Computed values

formula	space group	system	functional	remark	result	lab value
Eu2OI2	P-3m1	-	r2SCAN+rVV10	-	formation energy from the elements -2.14 eV/atom	-
Zr₃Pt₃As₄ (zirconium platinum arsenide)	I-43d, No. 220	-	r2SCAN+rVV10	-	magnetic moment per atom 0.00 μB per atom	-
Zr10Pb3Bi3	P-62m	-	r²SCAN	-	density ρ 9.45 g/cm³; E_compound − E_competing phases 9 meV per atom; cohesive energy 4.91 eV/atom; N(EF) 0.66 per eV per atom	-
Ba₅Hf₄Zr₂O₁₇ (barium hafnium zirconium oxide)	Cmmm, No. 65	-	HSE	-	atomic volume 14.5 Å³ per atom	-
Mg₄Rh₇As₆ (magnesium rhodium arsenide)	Im-3m, No. 229	-	r²SCAN	-	atomic volume 15.5 Å³ per atom	volume = 15.43 Å³/atom (diffraction)
Mg₇Ni₂O₁₀ (magnesium nickel oxide)	P4/mmm, No. 123	double counting: following, kelvin: 600	PBEsol+DMFT at 600 K, paramagnetic	-	DMFT-calculated electronic gap of the paramagnet 0.0 eV; DFT+DMFT mass enhancement factor 3.0; DMFT-calculated electronic heat capacity coefficient per f.u. 57.3 mJ/(mol K²); largest PM-state long-lived site magnetic moment along one axis calculated with DMFT 1.2 Bohr magnetons; max. local √⟨m_z²⟩ (DMFT) 1.66 Bohr magnetons	-
BiZn₂VO₆ (bismuth zinc vanadium oxide)	P-1, No. 2	-	r²SCAN	-	formation energy from the elements -1.92 eV/atom	-
YPt₂Ga₂ intermetallic	P4/nmm, No. 129	-	r²SCAN	-	magnetic moment per atom 0.00 μB per atom	-
iron(II) chloride (FeCl₂)	Pnnm, No. 58	-	r2SCAN+U+rVV10	-	maximum altermagnetic spin splitting 0.38 eV; average AM spin splitting 0.062 eV; energy by which the lowest altermagnetic ordering is favored over its best non-AM competitor 7.8 meV per magnetic atom	-
PrB₂O₄Br	P-1, No. 2	-	GGA-PBE	4f levels left out	calculated bandgap energy 4.04 eV	-
KNaBe₂F₆ (potassium sodium beryllium fluoride)	P2₁, No. 4	-	r²SCAN	-	density ρ 2.27 g/cm³; cohesive energy 4.82 eV/atom	-
SrRuO4	I41/a	-	GGA-PBE	-	magnetic moment per atom 0.00 μB per atom	-
Li₂Fe₃TeO₈	C2/m, No. 12	-	r2SCAN+U	-	density ρ 4.63 g/cm³; E_compound − E_competing phases 63 meV per atom	-
barium ruthenium trioxide (BaRuO₃)	P6₃/mmc, No. 194	-	r²SCAN	-	largest site-resolved magnetic moment 0.65 Bohr magnetons; μ_0M_s 0.00 T; lowest energy among non-FM spin configurations, referenced to FM -19 meV per magnetic atom	BaRuO3 (3C cubic perovskite, Pm-3m): saturation moment per atom = 0.16 μB
Pb(OH)₃	R3, No. 146	-	r2SCAN+rVV10	-	density ρ 5.78 g/cm³; cohesive energy 3.72 eV/atom	-
ordered In₀.₅Ga₀.₅I	Pmma, No. 51	-	rev-vdW-DF2	-	calculated bandgap energy 1.29 eV	-